{"compound": "Al5BN6", "space_group": "P31m, #157", "system": "uniaxial ε_[0001] = +3%, ε_⊥ = 0", "method": "DD-RSH-CAM", "calculated direct band gap [eV]": 6.484}
{"compound": "RhIrZrMg", "space_group": "F-43m, #216", "method": "PBEsol", "resistivity ρ at 300 K [μΩ-cm]": 10.5}
{"compound": "ZrHf3CN3", "space_group": "Immm, #71", "method": "PBEsol", "Debye temperature from elastic constants [K]": 560.3}
{"compound": "KCa2InBr6", "space_group": "R3", "method": "r²SCAN", "calculated bandgap [eV]": 3.83}
{"compound": "Ca2AsP7", "space_group": "P1, #1", "method": "PBEsol", "remark": "doubtful", "static dielectric constant κ": 13.8}
{"compound": "fluorite CaF2", "system": "+1.12% shear deformation between [110] and [001]", "method": "r²SCAN", "⟨d_NN⟩ [Å]": 2.346, "minimum distance from F to its nearest neighbors [Å]": 2.346, "longest F bond length in the first coordination shell [Å]": 2.364}
{"compound": "Cu4Mg3S5Se2", "space_group": "R3m, #160", "method": "LDA", "mean density of states in a window of roughly ±0.4 eV centred on E_F [states/eV per atom]": 0.717}
{"compound": "FeAl", "space_group": "Imma", "system": "+3% biaxial strain in the (001) plane, other dimensions held", "method": "r²SCAN", "mean density of states in a window of roughly ±0.2 eV centred on E_F [states/eV per atom]": 0.573, "avg. Fermi velocity v_F [10⁵ m/s]": 3.838, "spin polarization P close to the Fermi level [%]": -58.34, "largest single-site spin moment (m_max) [μ_B]": 2.540, "strain energy [meV per atom]": 22.31, "average in-plane stress (tensile positive) [GPa]": 8.645, "measured": "unstrained FeAl (Pm-3m): ordered moment = 0 μB (for Fe)"}